Calculated properties

At the DFT-PBEsol level, Si-site In (In_Si) (next to 2 Si, 3 Ti and 4 Zr) in ZrTiSi2 (space group Pmc21) (site fraction 1/16) shows a lattice parameter a of 3.729 angstrom, a unit-cell edge length b of 5.169 angstrom, a lattice parameter c of 6.782 angstrom, an average distance from the impurity site to the 9 nearest atoms of 2.749 angstrom and an atomic volume change ΔΩ/Ω0 of 2.079 %.
According to DFT-PBEsol, Al5InAs6 (space group Cm) has a lattice parameter a of 7.036 angstrom, a unit-cell edge length b of 12.19 angstrom, a lattice parameter c of 7.037 angstrom, a calculated density of 4.081 g/cm^3, a mean NN distance of 2.468 angstrom and a conventional unit-cell parameter β of 109.5 deg.
At the DFT-PBE level, a 2D form of GeP shows a lattice parameter a of 3.651 angstrom, a unit-cell edge length b of 21.43 angstrom, a mean NN distance of 2.362 angstrom, a vertical height h between the lowest and highest atoms of 4.961 angstrom and an average bond length from Ge to its 4 closest atoms of 2.399 angstrom.
As measured, AgNO3 (R3c) has a = 5.16, c = 16.58 Å (diffraction structure determination). At the DFT-PBE level, AgNO3 (space group R3c) (remark: doubtful: this method may have relaxed the cell to another structure than the given one) shows a lattice parameter a of 5.214 angstrom and a lattice parameter c of 17.70 angstrom.
At the PBE+D3(BJ) level, SnHgSe2 (space group Cm) shows a lattice parameter a of 11.74 angstrom, a unit-cell edge length b of 4.118 angstrom, a lattice parameter c of 4.634 angstrom, a calculated density of 7.533 g/cm^3, a mean NN distance of 2.664 angstrom and a conventional unit-cell parameter β of 110.1 deg.
At the DFT (r2SCAN) level, Zn6SeTe5 (space group P1) shows a lattice parameter a of 6.034 angstrom, a unit-cell edge length b of 7.393 angstrom, a lattice parameter c of 8.542 angstrom, a calculated density of 5.580 g/cm^3, a mean NN distance of 2.570 angstrom and an average bond length from Se to its 4 closest atoms of 2.491 angstrom.
According to DFT-PBEsol, As substituting for Si (next to 4 Co) in Co2NiSi6 (space group P-3m1) (16.7% As) has a lattice parameter a of 3.804 angstrom, a lattice parameter c of 9.362 angstrom, an average distance from the impurity site to the 4 nearest atoms of 2.349 angstrom and an atomic volume change ΔΩ/Ω0 of 3.517 %.
At the PBE+D3(BJ) level, I-site S (S_I) (site 3 of 4) in AgInI4 (space group P-3m1) (site fraction 1/24) shows a lattice parameter a of 4.188 angstrom, a lattice parameter c of 25.89 angstrom, an average distance from the impurity site to the 3 nearest atoms of 2.599 angstrom and an atomic volume change ΔΩ/Ω0 of -1.698 %.
According to DFT-PBE, In substituting for Zn (site 2 of 2) in MgCd3Zn2S6 (space group P3m1) (1 in 6) has a lattice parameter a of 4.087 angstrom, a lattice parameter c of 19.98 angstrom, an average distance from the impurity site to the 4 nearest atoms of 2.683 angstrom and an atomic volume change ΔΩ/Ω0 of 2.268 %.
According to DFT-PBE, AlGaP2 (space group P-4m2) has a lattice parameter a of 3.896 angstrom and a lattice parameter c of 16.49 angstrom.
Measurements on CsMnSb (P4/nmm) find a = 4.762 Å (powder, 10 K, neutron diffraction). According to DFT-PBEsol, CsMnSb (space group P4/nmm) has a lattice parameter a of 4.576 angstrom and a lattice parameter c of 9.099 angstrom.
Experiment gives KO4I (I41/a) a = 5.731, c = 12.605 Å (scheelite, 303 K, X-ray powder diffraction) and a density of 3.618 g/cm³ (tetragonal, 288 K). At the DFT-PBE level, tetragonal scheelite KO4I shows a lattice parameter a of 5.864 angstrom, a lattice parameter c of 12.97 angstrom, a calculated density of 3.425 g/cm^3, a mean NN distance of 1.978 angstrom and a smallest interatomic separation of 1.799 angstrom.
At the DFT-PBE level, Ga2AlP3 (space group Imm2) shows a lattice parameter a of 3.896 angstrom, a unit-cell edge length b of 11.68 angstrom, a lattice parameter c of 5.505 angstrom, a calculated density of 3.437 g/cm^3, a mean NN distance of 2.382 angstrom and a smallest interatomic separation of 2.381 angstrom.
According to PBE+D3(BJ), Cl substituting for S (next to 3 W) in WTaS4 (space group P-6m2) (1 in 16) has a lattice parameter a of 3.224 angstrom, a lattice parameter c of 11.90 angstrom, an average distance from the impurity site to the 3 nearest atoms of 2.485 angstrom and an atomic volume change ΔΩ/Ω0 of -1.327 %.
According to r2SCAN+D3(BJ), Mo-site Sc (Sc_Mo) (site 1 of 2) in WMo2ReS8 (space group Pmm2) (site fraction 1/4) has a lattice parameter a of 3.196 angstrom, a unit-cell edge length b of 12.20 angstrom, a lattice parameter c of 5.553 angstrom, an average distance from the impurity site to the 6 nearest atoms of 2.471 angstrom and an atomic volume change ΔΩ/Ω0 of 1.020 %.
According to DFT-PBEsol, O substituting for N in zinc-blende MnN (space group F-43m) (1 in 16) has a lattice parameter a of 4.237 angstrom, an average distance from the impurity site to the 4 nearest atoms of 1.949 angstrom and an atomic volume change ΔΩ/Ω0 of 2.211 %.
According to DFT-PBEsol, Li2Fe2CS (space group P4mm) has a lattice parameter a of 3.501 angstrom and a lattice parameter c of 5.382 angstrom.
At the DFT-PBE level, S-site Cl (Cl_S) in Hf2S (space group P63/mmc) (site fraction 1/8) shows a lattice parameter a of 3.374 angstrom, a lattice parameter c of 11.92 angstrom, an average distance from the impurity site to the 6 nearest atoms of 2.699 angstrom and an atomic volume change ΔΩ/Ω0 of 0.061 %.
At the DFT-PBEsol level, a film with its surfaces parallel to the (010) planes of Ta2O5 (thickness t ≈ 13 Å) shows a lattice parameter a of 3.844 angstrom, a unit-cell edge length b of 3.866 angstrom, a mean NN distance of 1.930 angstrom and a vertical height h between the lowest and highest atoms of 11.01 angstrom.
According to DFT-PBE, OsRuAs4 (space group P2/m) has a lattice parameter a of 5.479 angstrom, a unit-cell edge length b of 3.030 angstrom, a lattice parameter c of 6.246 angstrom, a calculated density of 9.466 g/cm^3, a mean NN distance of 2.465 angstrom and a conventional unit-cell parameter β of 90.07 deg.
At the DFT-PBEsol level, Ge5Si3 (space group P3m1) shows a lattice parameter a of 3.933 angstrom and a lattice parameter c of 12.91 angstrom.
According to DFT-PBEsol, Y3Sc4InN8 (space group Pmmm) has a lattice parameter a of 3.299 angstrom, a unit-cell edge length b of 6.557 angstrom and a lattice parameter c of 9.316 angstrom.
At the DFT (r2SCAN) level, Zn2CdS3 (space group Cmc21) shows a lattice parameter a of 11.77 angstrom, a unit-cell edge length b of 6.800 angstrom, a lattice parameter c of 6.396 angstrom, a calculated density of 4.403 g/cm^3, a mean NN distance of 2.370 angstrom and a smallest interatomic separation of 2.335 angstrom.
According to DFT-PBE, Sb substituting for Cd (site 4 of 5) in Cd5STe4 (space group Cm) (1 in 15) has a lattice parameter a of 7.972 angstrom, a unit-cell edge length b of 4.578 angstrom, a lattice parameter c of 19.26 angstrom, an average distance from the impurity site to the 4 nearest atoms of 3.043 angstrom and an atomic volume change ΔΩ/Ω0 of 1.686 %.
According to DFT-PBEsol, Ga-site Pb (Pb_Ga) in GaAl3O6 (space group R3) (site fraction 1/4) has a lattice parameter a of 4.901 angstrom, a lattice parameter c of 13.19 angstrom, an average distance from the impurity site to the 6 nearest atoms of 2.268 angstrom and an atomic volume change ΔΩ/Ω0 of 3.426 %.
At the DFT-PBEsol level, Zr2AlN MAX phase shows a lattice parameter a of 3.221 angstrom, a lattice parameter c of 14.30 angstrom, a calculated density of 5.773 g/cm^3, a mean NN distance of 2.427 angstrom and a smallest interatomic separation of 2.247 angstrom.
At the DFT-PBE level, GeC (space group R-3m) shows a lattice parameter a of 3.259 angstrom, a lattice parameter c of 16.54 angstrom, a calculated density of 5.544 g/cm^3, a mean NN distance of 1.792 angstrom and a smallest interatomic separation of 1.565 angstrom.
At the DFT (r2SCAN) level, Al substituting for Ge (site 4 of 5) in SiGe7 (space group Amm2) (1 in 28) shows a lattice parameter a of 4.005 angstrom, a unit-cell edge length b of 9.766 angstrom, a lattice parameter c of 9.726 angstrom, an average distance from the impurity site to the 4 nearest atoms of 2.466 angstrom and an atomic volume change ΔΩ/Ω0 of 0.148 %.
According to DFT-PBE, V substituting for Y in YPtSb (space group F-43m) (25% V) has a lattice parameter a of 6.533 angstrom, an average distance from the impurity site to the 4 nearest atoms of 2.674 angstrom and an atomic volume change ΔΩ/Ω0 of -3.673 %.
At the rev-vdW-DF2 level, GeBi2Te4 (space group R3m) shows a lattice parameter a of 4.354 angstrom and a lattice parameter c of 41.64 angstrom.
According to r2SCAN+D3(BJ), Hf-site Y (Y_Hf) (next to 6 Se) in HfTaSe3Te (space group Pm) (25% Y doping) has a lattice parameter a of 6.460 angstrom, a unit-cell edge length b of 3.695 angstrom, a lattice parameter c of 12.68 angstrom, an average distance from the impurity site to the 6 nearest atoms of 2.772 angstrom and an atomic volume change ΔΩ/Ω0 of 2.420 %.
According to DFT (r2SCAN), C substituting for N (next to 2 Hf and 4 Ti) in HfTi3N2 (space group Pmn21) (25% C) has a lattice parameter a of 3.112 angstrom, a unit-cell edge length b of 10.08 angstrom, a lattice parameter c of 5.078 angstrom, an average distance from the impurity site to the 6 nearest atoms of 2.151 angstrom and an atomic volume change ΔΩ/Ω0 of 1.541 %.